First-principles data

Within r²SCAN, Al6As6GaN (Cm) (remark: doubtful) is found to have a mean electron mass of 0.55 electron masses.
Within EAM (force field), A15 AlMo3 (Pm-3n) is found to have a lowest optical phonon at the zone centre (negative if imaginary) of 158.2 cm⁻¹.
Na2CoNiO4 (sodium cobalt nickel oxide) (P-3m1) was studied in GGA-PBEsol, where its density of states within about 0.2 eV of the Fermi level equals 0.376 states/eV per atom, its spin polarisation near the Fermi level equals 81.14 % and its largest spin moment on one atom equals 0.776 μB.
Within r²SCAN, Nb3WO8 (niobium tungsten oxide) (Cmmm) ((010)-plane biaxial strain: +2%) is found to have a density of states within about 0.4 eV of the Fermi level of 0.435 states/eV per atom, an energy relative to the unstrained cell of 16.60 meV/atom and a mean in-plane stress, positive in tension of 11.23 GPa.
ordered Zr0.5Ti4.5Ge3 (Amm2) ((010)-plane biaxial strain: +1.6%) was studied in GGA-PBEsol, where its calculated band gap equals 0.00 eV.
Within r²SCAN, GeSi2O6 (C2/c) (on the lattice of SnSi2O6) is found to have a mean distance to the nearest neighbour of 1.659 Å and a mean distance from the Ge site to its 6 nearest neighbours of 1.989 Å.
A nanosheet of hafnium nitride bromide (HfNBr) was studied in HSE, where its ionization potential equals 6.89 eV.
Within BLYP+D3, Cs2PbZnBr6 (cesium lead zinc bromide) (Pmm2) is found to have a hole mass (harmonic mean over directions) of 0.332 m_e.
SrAl2SnO6 (strontium aluminum tin oxide) (Imm2) was studied in GGA-PBE, where its volume equals 10.8 Å³ per atom.
Within GGA-PBEsol, Cu2GePbS4 (I-4) ((001)-plane biaxial strain: -2.4%) is found to have a hole mass (harmonic mean over directions) of 0.845 m_e, an energy relative to the unstrained cell of 4.596 meV/atom and a mean in-plane stress, positive in tension of -1.494 GPa.
ordered In0.25Ga0.75Sb (R3m) was studied in GGA-PBE, where its volume equals 31.6 Å³ per atom.
Experimentally, unstrained MgTe (P63mc) has a volume of 33.00 Å³/atom (diffraction). wurtzite MgTe (P63mc) (+1% uniaxial strain along [1-100]) was studied in PET-OMAD-S (machine-learned potential), where its volume equals 33.4 Å³ per atom.
Measurements on ZnSnO3 (R3c) find a band gap of 3.4 eV. Within GGA-PBE, LN-type zinc tin trioxide is found to have a calculated smallest direct gap of 1.314 eV.
In experiments on Ca3Cl3P (Pm-3m), the volume is 26.22 Å³/atom (diffraction). Within GGA-PBEsol, Ca3Cl3P (Pm-3m) is found to have a volume of 25.4 Å³ per atom.
Within GGA-PBEsol, Pb2TiZrO6 (lead titanium zirconium oxide) (P4/mmm) (lattice parameters set to Pb2HfZrO6 values) is found to have a calculated band gap of 1.50 eV.
Within rev-vdW-DF2, AlB2GaN4 (P3m1) (at p = 2 GPa) is found to have a change in volume of -4.912 %.